Computed values

DFT-HSE06 run on WNi2 (space group Cmcm) (remark: without LO-TO splitting) finished: highest Γ-point phonon frequency = 275 cm⁻¹
rVV10 run on TiSnPtSe6 (space group P312), pressurized to 6 GPa (remark: without LO-TO splitting) finished: highest Γ-point phonon frequency = 233 cm⁻¹
DFT-HSE06 run on ZnMoO4 (space group P2/c), uniaxial ε_[001] = +3%, ε⊥ = 0 (remark: without LO-TO splitting) finished: highest Γ-point phonon frequency = 906 cm⁻¹; vs experimental value: unstrained ZnMoO4 (P2/c): highest zone-centre phonon = 878 cm⁻¹ (powder, FT-Raman)
DFT-PBEsol run on AgBiW2O8 (space group I-4) (remark: without LO-TO splitting) finished: highest Γ-point phonon frequency = 883 cm⁻¹
DFT-PBEsol run on PbMgSSe (space group C2/m) (remark: without LO-TO splitting) finished: highest Γ-point phonon frequency = 313 cm⁻¹
r2SCAN+rVV10 run on MoO2I2 (space group C2/c), at 2 GPa (remark: without LO-TO splitting) finished: highest Γ-point phonon frequency = 831 cm⁻¹
MACE-MPA-0 (machine-learned potential) run on MgHg4STe4 (space group I-4m2), +1.5% (001) biaxial strain (remark: without LO-TO splitting) finished: highest Γ-point phonon frequency = 232 cm⁻¹
DFT-r2SCAN run on TlIn3Br4 (space group Cmmm) (remark: without LO-TO splitting) finished: highest Γ-point phonon frequency = 95 cm⁻¹
DFT-r2SCAN run on Heusler TiFe2Si (remark: without LO-TO splitting) finished: highest Γ-point phonon frequency = 354 cm⁻¹
DFT-r2SCAN run on LiAgGa2Te4 (space group I-4), +1.2% uniaxial deformation along [110] (remark: without LO-TO splitting) finished: highest Γ-point phonon frequency = 310 cm⁻¹
PET-OMAD-S (machine-learned potential) run on TaW4 (space group R-3m), -1% (11-20) biaxial strain (remark: without LO-TO splitting) finished: highest Γ-point phonon frequency = 196 cm⁻¹
DFT-PBEsol run on Ga4AsBi3 (space group P-43m) (remark: without LO-TO splitting) finished: highest Γ-point phonon frequency = 210 cm⁻¹
DFT-HSE06 run on BaAg2Ge2 (space group I4/mmm) (remark: without LO-TO splitting) finished: highest Γ-point phonon frequency = 196 cm⁻¹
MACE-MPA-0+D3(BJ) (machine-learned potential) run on Au2N2C2SO (space group Pm), on the lattice of Ag2N2C2SO (remark: doubtful: it relaxed to a cell whose proportions differ from the given one's by over 8%; without LO-TO splitting) finished: highest Γ-point phonon frequency = 2229 cm⁻¹
DFT-r2SCAN run on LiBaSF (space group P4/nmm) (remark: without LO-TO splitting) finished: highest Γ-point phonon frequency = 441 cm⁻¹
PET-OMat-S (machine-learned potential) run on ScGe2SbS5 (space group Cm) (remark: without LO-TO splitting) finished: highest Γ-point phonon frequency = 293 cm⁻¹
PET-OMat-S (machine-learned potential) run on Cu2ZnCl4 (space group P-42m) (remark: without LO-TO splitting) finished: highest Γ-point phonon frequency = 265 cm⁻¹
DFT-PBEsol run on YMn2O6 (space group P-31m) (remark: without LO-TO splitting) finished: highest Γ-point phonon frequency = 697 cm⁻¹
PET-MAD-S 1.6+D3(BJ) (machine-learned potential) run on In2Ga6Se7S (space group P3m1), +1% (0001) biaxial strain (remark: without LO-TO splitting) finished: highest Γ-point phonon frequency = 315 cm⁻¹
DFT-PBEsol run on Sc6Sn2C (space group P-3m1) (remark: without LO-TO splitting) finished: highest Γ-point phonon frequency = 527 cm⁻¹
DFT-PBEsol run on YSc2InN4 (space group Cmmm), -0.5% (001) biaxial strain (remark: without LO-TO splitting) finished: highest Γ-point phonon frequency = 628 cm⁻¹
DFT-r2SCAN run on B2PAs (space group P-4m2), -0.75% (100) biaxial strain (remark: without LO-TO splitting) finished: highest Γ-point phonon frequency = 776 cm⁻¹
DFT-r2SCAN run on Be3Hg2ZnTe6 (space group P3m1) (remark: without LO-TO splitting) finished: highest Γ-point phonon frequency = 484 cm⁻¹
DFT-r2SCAN run on Mg5CdS6 (space group C2/m) (remark: without LO-TO splitting) finished: highest Γ-point phonon frequency = 338 cm⁻¹